DFT results

| Compound | Symmetry | Case | Method | Remark | Result | lab value |
|---|---|---|---|---|---|---|
| tetragonal Mn3Cr2V | P4/mmm, #123 | (110)-oriented surface, 9.9 Å film | r²SCAN | - | workfunction 4.80 eV | - |
| monoclinic Pd5NiC2 | C2, #5 | - | HSE06 | - | DOS within ~0.4 eV of EF 0.303 states/eV per atom; enthalpy of mixing ΔH_mix from the R-3c end members Ni3C and Pd3C 22.51 meV per atom | - |
| orthorhombic IrHfGe | Pnma, #62 | (100)-oriented surface, 6.5 Å film | BEEF-vdW | - | workfunction 3.52 eV | - |
| tetragonal PtRh4Ta5 | P4/mmm, #123 | (101)-oriented surface, 11.2 Å film | GGA-PBEsol | - | workfunction 4.24 eV | - |
| Cs2TlSb | Imm2 | - | GGA-PBEsol | - | cell volume per atom 43.2 Å³/atom | - |
| monoclinic Ga3B15P16O2 | Cm, #8 | close pair | LDA | - | DOS within ~0.4 eV of EF 0.050 states/eV per atom | - |
| tetragonal Al3ZnRu2 | P4/mmm, #123 | (101)-oriented surface, 11.7 Å film | r²SCAN | - | DOS within ~0.2 eV of EF 0.274 states/eV per atom | - |
| indium vanadate-I | - | Te(In) defect (site 1 of 2), 12.5% Te | BEEF-vdW | - | theoretical widest DOS gap near the Fermi level EF 1.984 eV; theoretical E_LUMO − E_HOMO 0.541 eV | - |
| magnesium metasilicate perovskite | - | Mo(Mg) defect, 1 in 8 | PBEsol+SOC | - | M_tot per cell 1.999 μ_B; maximum atom-resolved spin moment 1.664 μ_B; maximum on-site orbital magnetic moment (absolute value) 0.019 μ_B | - |
| hexagonal VCaB4 | P6/mmm, #191 | Nb(V) defect, 1 in 4 | r²SCAN | - | substitution energy E_sub -0.21 eV | - |
| orthorhombic PtMoTi3 | Cmcm, #63 | (001)-oriented surface, 4.4 Å film | HSE06 | doubtful: it includes the strain energy of another functional's geometry | specific surface energy 2.26 J m⁻² | - |
| LaFI2 | - | sheet | HSE06 | - | EA 3.32 eV | - |
| CdHgZnS3 | P21 | - | LDA | - | directional harmonic mean hole mass ⟨1/mh*⟩⁻¹ 0.199 m₀ | - |
| rhombohedral Bi6TeO12 | R-3, #148 | Ge(Bi) defect, 8.33% Ge | HSE06 | - | unit cell dimension a 10.37 Å; c-axis lattice parameter 9.532 Å; relative change in mean atomic volume -0.155 % | - |
| Ta3W2Mo2 | P-1 | (001) surface, 11.9 Å film | r2SCAN+rVV10 | - | specific surface energy 3.81 J m⁻² | - |
| Ti3GeO8 | P2 | neutral O vacancy (site 3 of 4), 24-atom cell | HISS | - | theoretical widest DOS gap near the Fermi level EF 3.269 eV; theoretical E_LUMO − E_HOMO 3.269 eV | - |
| cubic ordered Sn0.5Ge2Si0.5N4 | F-43m, #216 | neutral O(i) defect, 28-atom cell, from the pure elements | LDA | doubtful: it includes the strain energy of another functional's geometry | E_form -0.07 eV | - |
| Ba2ZnSi2SO6 | P1 | close pair | GGA-PBEsol | - | binding energy Eb of the defect pair (negative for attraction) 0.819 eV | - |
| half-Heusler NiZrGe | - | (110)-oriented surface, 4.1 Å film | r²SCAN | - | specific surface energy 2.10 J m⁻² | - |
| Ca2ZnGa6 | C2/m | - | HISS | - | DOS within ~0.2 eV of EF 0.263 states/eV per atom | - |
| tetragonal GaMnGe | P4/nmm, #129 | Li(Ga) defect, 1 in 8 | MACE-MPA-0 (machine-learned potential) | - | substitution energy E_sub -0.02 eV | - |
| orthorhombic ordered InP0.2As0.8 | Imm2, #44 | (100)-oriented surface, 8.6 Å film | r²SCAN | - | specific surface energy 0.59 J m⁻² | - |
| monoclinic ordered CuCd0.5Hg1.5GaSe4 | C2, #5 | - | r²SCAN | - | cell volume per atom 25.5 Å³/atom | - |
| rhombohedral CuIrBa2 | R3m, #160 | neutral Cu(Ir) defect, 28-atom cell, from the pure elements | r²SCAN | - | E_form 0.44 eV | - |
| triclinic Al6PAsSb4 | P1, #1 | neutral Sb(As) defect, 48-atom cell, from the pure elements | r²SCAN | - | E_form 0.71 eV | - |
| MoRh2Co | I4/mmm | - | r²SCAN | - | magnetization M 0.49 μ_B/atom | - |
| tetragonal Sr2TeH2 | I4/mmm, #139 | (100)-oriented surface, 12.3 Å film | PBEsol+D3 | - | EA 1.98 eV | - |
| monoclinic TiZr2C2 | C2/m, #12 | - | HSE12s | - | DOS within ~0.2 eV of EF 0.300 states/eV per atom | - |
| tetragonal ordered Mg0.25Cd0.5Hg0.25S | I-42m, #121 | P(S) defect, 1 in 16 | HSE06 | doubtful: the run may have ended in a false, metastable or unconverged electronic or spin state | substitution energy E_sub 2.79 eV | - |
| wurtzite InP | P63mc | - | HSE06 | - | theoretical widest DOS gap near the Fermi level EF 1.442 eV; theoretical E_LUMO − E_HOMO 1.442 eV | InP (P63mc): band gap 1.42 eV (nanostructure, 300 K, photoluminescence) |
| tetragonal Au2RhY | I4/mmm, #139 | neutral Au(Rh) defect, 36-atom cell, from the pure elements | N12 | doubtful: it includes the strain energy of another functional's geometry | E_form -0.32 eV | - |
| bcc vanadium | - | Pt(V) defect, 3.12% Pt | WC | - | DOS within ~0.4 eV of EF 1.488 states/eV per atom | - |